Calculated properties

Be<sub>2</sub>SnPbPAs<sub>3</sub> (space group P1) / N12 / volume: 21.5 Å³/atom
TiTaWAl (space group P4mm) / rSCAN / volume: 16.4 Å³/atom
ScZrRuIr (space group F-43m) / hybrid DFT (HSE06) / volume: 16.9 Å³/atom
CuAl2-type Ta<sub>2</sub>Ni / PET-OMAD-S (machine-learned potential) / volume: 15.2 Å³/atom; vs experiment: volume = 15.69 Å³/atom (diffraction)
YAsTe (space group P4/nmm) / DFT (r2SCAN) / volume: 25.3 Å³/atom
AlPt (space group P4/mmm) / HSEsol / volume: 14.1 Å³/atom
TiAs (space group P6<sub>3</sub>/mmc), at 5 GPa / DFT (LDA) / volume: 15.9 Å³/atom
PtAl<sub>3</sub> (space group P2<sub>1</sub>/m) / DFT (r2SCAN) / volume: 15.5 Å³/atom
La<sub>4</sub>Mg<sub>3</sub>Ga (space group R-3m) / HISS / volume: 30.4 Å³/atom
PtAg<sub>2</sub>Cu (space group Cmmm) / MS-PBEl / volume: 15.2 Å³/atom
LiAg (space group Fd-3m) / DFT (r2SCAN) / volume: 16.5 Å³/atom; vs experiment: LiAg (Pm-3m): volume = 15.90 Å³/atom (diffraction)
Ga3PAsSb (space group Imm2) / PET-OMat-S (machine-learned potential) / volume: 24.8 Å³/atom
Mg2HgZnS4 (space group I-42m) / PBEsol+U / volume: 22.1 Å³/atom
BaTiAs2O8 (space group P-3) / rMS-RPBEl / volume: 15.5 Å³/atom
Ba2TiFeO6 (space group Fm-3m) / DFT-PBEsol (remark: doubtful) / volume: 11.9 Å³/atom
SrAgZn (space group P4/nmm) / DFT-PBEsol / volume: 24.9 Å³/atom